Computed values

DFT (PBE) gives 4H-Ge ((0001)-plane biaxial strain: -2.4%) a volume of 23.0 Å³ per atom. As measured, unstrained Ge (Fd-3m) has a volume of 22.64 Å³/atom (298 K, diffraction).
r2SCAN+rVV10 gives Al2B4N5Sb (space group No. 8) (remark: doubtful: the cells may differ in a second way, such as a distortion that only some of them made, so their differences needn't come from the stated change) a volume of 9.8 Å³ per atom.
PET-MAD-S 1.6 (machine-learned potential) predicts that fergusonite LuTaO4 (space group No. 15) has a volume of 11.8 Å³ per atom. When LuTaO4 (P2/c) is measured, the volume is 11.92 Å³/atom (diffraction).
DFT (r2SCAN) gives HfTiRu2O8 (space group No. 10) a volume of 11.1 Å³ per atom.
LAK predicts that cubic CsPbBr3 (space group No. 221) has a volume of 43.1 Å³ per atom. Measurements on CsPbBr3 (Pm-3m) find a volume of 40.45 Å³/atom (diffraction).
PBEsol+D3 gives KCsClI (space group No. 123) a volume of 44.4 Å³ per atom.
MACE-MPA-0 (machine-learned potential) gives MgSn2CdO4 (space group No. 6) a volume of 17.0 Å³ per atom.
DFT (PBE) predicts that B2 RhAl (space group Pm-3m) (at 12 GPa) has a volume of 12.9 Å³ per atom.
DFT (PBE) predicts that Ti3P2S3 (space group No. 189) ((0001)-plane biaxial strain: -0.5%) has a volume of 16.8 Å³ per atom.
DFT-LDA gives NaNbO3 (space group No. 33) a volume of 11.3 Å³ per atom. When NaNbO3 (Pbcm) is measured, the volume is 11.88 Å³/atom (diffraction).
DFT (PBE) gives TiVO4 (space group No. 119) ((001)-plane biaxial strain: +1.2%) a volume of 11.4 Å³ per atom.
DFT (PBEsol) predicts that HfTiO4 (space group P21) has a volume of 10.1 Å³ per atom.
DFT (PBE) predicts that CsCl-type TiAu has a volume of 17.5 Å³ per atom. As measured, it has a volume of 17.23 Å³/atom (diffraction).
MACE-MPA-0 (machine-learned potential) predicts that Sr2SnS4 (space group No. 40) has a volume of 27.6 Å³ per atom. In the lab, it shows a volume of 26.61 Å³/atom (diffraction).
GFN1-xTB (tight binding) gives SnPb3Te4 (space group No. 221) a volume of 28.7 Å³ per atom.
PET-OMAD-S (machine-learned potential) predicts that Co2NiSi6 (space group No. 63) has a volume of 12.6 Å³ per atom.
DFT-LDA predicts that ScBAlN3 (space group No. 156) has a volume of 8.1 Å³ per atom.
DFT-LDA predicts that zinc-blende CdTe (space group F-43m) has a volume of 32.8 Å³ per atom. In experiments on CdTe (F-43m), the volume is 34.01 Å³/atom (diffraction).
DFT (PBE) gives Ba2TiSnO6 (space group No. 25) a volume of 14.0 Å³ per atom.
r2SCAN+D3(BJ) predicts that Cd4Zn2S5Te (space group P3m1) (at 0.5 GPa) has a volume of 24.3 Å³ per atom.
SevenNet-l3i5+D3(BJ) (machine-learned potential) predicts that Na2PbO2 (space group No. 19) has a volume of 16.5 Å³ per atom.
DFT (PBEsol) predicts that SnC (space group No. 186) has a volume of 15.9 Å³ per atom.
EAM (force field) predicts that Zr5CuPb3 (space group No. 193) (remark: doubtful: it relaxed to a cell whose proportions differ from the given one's by over 8%) has a volume of 26.2 Å³ per atom.
DFT (PBE) gives Au5Cl4Br (space group No. 139) (remark: doubtful: it relaxed to a cell whose proportions differ from the given one's by over 8%) a volume of 23.6 Å³ per atom.
Stillinger-Weber (force field) gives CdHg2S3 (space group No. 156) a volume of 25.0 Å³ per atom.
DFT (PBE) predicts that Ti8CN7 (space group No. 65) ((001)-plane biaxial strain: +1%) has a volume of 9.8 Å³ per atom.
DFT (PBEsol) predicts that Cd4HgSe5 (space group No. 119) has a volume of 28.4 Å³ per atom.
PET-MAD-S 1.6 (machine-learned potential) predicts that NbMo3N4 (space group No. 10) has a volume of 10.2 Å³ per atom.
PET-OMat-S (machine-learned potential) gives Ni3Hg2Ga (space group No. 123) a volume of 14.6 Å³ per atom.
DFT (r2SCAN) gives coesite (SiO2) a volume of 11.5 Å³ per atom. When it is measured, the volume is 12.71 Å³/atom (diffraction).
DFT (PBEsol) predicts that In2Ga2AlAs5 (space group C2) has a volume of 24.8 Å³ per atom.
DFT (PBEsol) predicts that Sn2Zr3CGe4 (space group Imm2) has a volume of 25.1 Å³ per atom.